{"formula": "tetragonal CaIrO3 (calcium iridate)", "sg": "I4/mcm", "xc": "PBE", "volume [Å³/atom]": 12.0, "measured": "CaIrO3 (Cmcm): volume 11.34 Å³/atom (298 K, diffraction)"}